DFT results

formula	space group	system	observed	functional	result
Y3CuO	P4/mbm	-	-	r2SCAN+D3(BJ)	formation energy -1.3 eV per atom
monoclinic zinc tungsten oxide	-	-	volume 11.03 Å³/atom (diffraction)	PET-OMAD-S (machine-learned potential)	cell volume per atom 11 Å3/atom
GeSe (germanium(II) selenide)	#194	under biaxial strain of +2.4% in the (10-10) plane, other dimensions fixed	-	SCAN	density of states N(E) averaged over approximately EF ± 0.2 eV 0.142 states/eV per atom
In2Al2PAs3	Cmmm	-	-	HSE06	density of states N(E) averaged over approximately EF ± 0.2 eV 0.381 states/eV per atom